DFT results

We ran DFT-r2SCAN on CuRhTa2 (P4/mmm, tetragonal) and found that its calculated Eg is 0.00 eV.
When Zn3BeS4 (P-43m, cubic) is calculated with N12, the calculated Eg is 3.13 eV.
When Ca3NF3 (Pm-3m, cubic) is calculated with DFT-r2SCAN, the calculated Eg is 2.54 eV.
We ran HISS on SnRu (P63/mmc, hexagonal) and found that its calculated Eg is 0.00 eV.
We ran DFT-HSE06 on V2TiO4 (Imma, orthorhombic) and found that its calculated Eg is 1.89 eV.
When Li2BaCaSb2 (P-3m1) (on the lattice of Li2BaCaAs2) is calculated with vdW-DF3-opt2 (remark: doubtful: the gap is so narrow that the bands may be crossed or inverted), the calculated Eg is 0.13 eV.
We ran DFT-HSE06 on Hf4Al3 (P6/mmm) and found that its calculated Eg is 0.00 eV.
When unstrained IrTaGe (cubic half-Heusler (LiAlSi-type), F-43m) is measured, the band gap is 1.64 eV (ceramic, 300 K, UV-vis diffuse reflectance). When half-Heusler IrTaGe (-2% biaxial strain parallel to (110)) is calculated with DFT-HSE06, the calculated Eg is 1.49 eV.
When YHfGa6 (P4/mmm) is calculated with SOGGA, the calculated Eg is 0.00 eV.
When Nb3HfCN3 (Amm2, orthorhombic) is calculated with HISS, the calculated Eg is 0.00 eV.
We ran DFT-HSE06 on InIrBe4 (F-43m, cubic) (with the lattice vectors of Be4IrAl) and found that its calculated Eg is 0.59 eV.
When HfMoN2 (P-6) is calculated with r²SCAN+SOC, the calculated Eg is 0.00 eV.
We ran DFT-HSE06 on BiCaAsO6 (P312, trigonal) (+0.5% biaxial strain parallel to (11-20)) and found that its calculated Eg is 3.25 eV.
We ran vdW-DF2 on MoCs2Br5 (P4/mmm, tetragonal) (remark: not the ground state; doubtful: the gap is so narrow that the bands may be crossed or inverted) and found that its calculated Eg is 0.07 eV.
When Mg2AsN3 (Cmc21, orthorhombic) (with the lattice vectors of Mg2SbN3) is calculated with DFT-HSE06, the calculated Eg is 3.20 eV.
When SnTi2 (Cmmm, orthorhombic) is calculated with DFT-r2SCAN, the calculated Eg is 0.00 eV.